Simulation summary

At the DFT (LDA) level, C3MoSi3Ti8 (space group P1) (close pair) shows a mean density of states in a window of roughly ±0.4 eV centred on E_F of 0.563 states/eV per atom.
According to PET-MAD-S 1.6 (machine-learned potential), the (100) surface of Au2RhY (space group I-4m2) (12.5 Å film) has a surface energy per unit area of 1.37 J m-2.
At the PET-OMat-S (machine-learned potential) level, a neutral sulfur vacancy (site 6 of 6) in Cd4S6SeZn3 (space group R3m) (42-atom cell, from the pure elements) shows an E_f of 2.55 eV.
At the HISS level, a (010) thin film of ordered Mg0.2Cd0.8Se (about 9 Å thick ({110} on the underlying cubic axes), with Te for the outermost Se) shows a conduction band minimum below the vacuum level of 3.55 eV.
At the PBEsol+DMFT level, Sc substituting for Ca (8-fold site) in Ca4NiO6 (space group R-3c) (6.25% Sc) shows a largest local d moment surviving at long times in the paramagnet of 0.651 μB and a max. d-shell μ_inst of 1.255 μB.
At the DFT-r2SCAN level, a hafnium substitutional on indium in CuInMg2Se4 (space group Cm) (1 in 6) (remark: doubtful) shows a substitutional energy of -0.47 eV.
At the DFT-PBEsol level, a cadmium substitutional on magnesium in CaMg4Sn3 (space group P4/mmm) (6.25% Cd) shows a mean density of states in a window of roughly ±0.4 eV centred on E_F of 0.280 states/eV per atom.
According to BEEF-vdW, a neutral Ce vacancy in CeAl2Ge2 (space group P-3m1) (30-atom cell) has a largest on-site spin moment of 0.985 μB.
At the DFT-PBEsol level, CaIn2Ir2 (space group Fmmm) shows a computed energy gap of 0.00 eV.
At the DFT (LDA) level, Ga substituting for B (9-fold site) in Ta3B4 (space group Immm) (1 in 20) shows a mean density of states in a window of roughly ±0.4 eV centred on E_F of 0.285 states/eV per atom.
According to DFT (LDA), AlBiNi2Ti2 (space group I-42d) has a computed E_g^dir of 0.503 eV.
At the DFT-PBEsol level, Co8FeNi3 (space group P-31m) shows a computed energy gap of 0.00 eV.
According to DFT-PBEsol, the (101) surface of Fe8Si (space group I4/mmm) (9.3 Å film) has a work function of 4.33 eV.
According to r²SCAN+D3(BJ), the (100) surface of O6ScTaZr (space group P42nm) (9.6 Å film) has an ionisation energy of 8.02 eV.
At the DFT-HSE06 level, neutral interstitial yttrium in As6La5Y (space group C2/m) (36-atom cell) shows a mean density of states in a window of roughly ±0.4 eV centred on E_F of 0.198 states/eV per atom.
At the DFT-HSE06 level, a neutral nitrogen vacancy in CNZr6 (space group P-31c) (32-atom cell) shows a mean density of states in a window of roughly ±0.4 eV centred on E_F of 0.658 states/eV per atom.
At the PBE0+SOC level, AgAu3Ga4O8 (space group R-3m) shows a computed energy gap of 1.85 eV.
At the rVV10 level, a freestanding sheet of CrGaSe3 (space group P21/m) (2 layers) shows a cleaving energy of 0.33 J m-2.
At the DFT-PBEsol level, the (11-20) surface of GaLa2Te (space group R-3m) (10.8 Å film) shows a surface energy per unit area of 0.93 J m-2.
At the DFT-r2SCAN level, ScPdGa (space group Pnma) shows a lattice parameter along the a axis of 6.265 Å, a unit-cell parameter b of 4.375 Å, a length of lattice vector c of 7.542 Å, a mass density of 7.104 g/cm³, an average distance from each atom to its closest neighbor of 2.628 Å and a minimum interatomic distance of 2.534 Å. Measurements on ScPdGa (Pnma) find a = 6.281, b = 4.358, c = 7.552 Å (X-ray diffraction, on the paper's own axes).
At the DFT-r2SCAN level, an arsenic substitutional on antimony (5-fold site) in a sheet of FInS4Sb2 (1 in 8) (remark: doubtful) shows a conduction band minimum below the vacuum level of 4.04 eV.
According to DFT-r2SCAN, PSbSnZn (space group I212121) has a lattice parameter along the a axis of 5.955 Å, a unit-cell parameter b of 5.993 Å and a length of lattice vector c of 12.03 Å.
At the DFT (LDA) level, Al4As4GaP (space group Imm2) (remark: doubtful) shows an average electron effective mass of 0.32 m₀.
According to SCAN, a beryllium substitutional on silicon in SiTa2 (space group I4/mcm) (25% Be) has a mean density of states in a window of roughly ±0.4 eV centred on E_F of 0.478 states/eV per atom.
At the r²SCAN0 level, ReSTe (space group I-4m2) shows a computed maximum bandgap in the neighbourhood of the Fermi energy of 1.332 eV and a computed occupied-unoccupied gap of 1.332 eV.
At the DFT-PBEsol level, a zirconium substitutional on tin in B2O6RaSn (space group R-3) (1 in 7) shows a substitutional energy of -5.40 eV.
At the v2-sregTM level, the (100) surface of AuPt2 (space group I4/mmm) (8.4 Å film) shows a mean density of states in a window of roughly ±0.2 eV centred on E_F of 1.209 states/eV per atom.
At the vdW-DF2 level, the (110) surface of CrMo4W4 (space group Fmmm) (8.0 Å film) shows a computed energy gap of 0.00 eV.
According to PBEsol+DMFT, Co4NiRu3 (space group P-4m2) has a computed energy gap of 0.00 eV.
At the DFT-r2SCAN level, Cr2Hf2C3 (space group R3m) shows a mean density of states in a window of roughly ±0.4 eV centred on E_F of 0.346 states/eV per atom, a spin polarization around the Fermi energy of 1.37 % and a largest on-site spin moment of 2.495 μB.
At the DFT-r2SCAN level, a neutral Sb-on-Pd antisite in Pd3SbO8 (space group R-3m) (24-atom cell) shows a mean density of states in a window of roughly ±0.4 eV centred on E_F of 0.438 states/eV per atom.
At the DFT (LDA) level, the neutral boron interstitial in Al4Cu3Pt2 (space group P2/m) (36-atom cell) shows a mean density of states in a window of roughly ±0.4 eV centred on E_F of 0.350 states/eV per atom.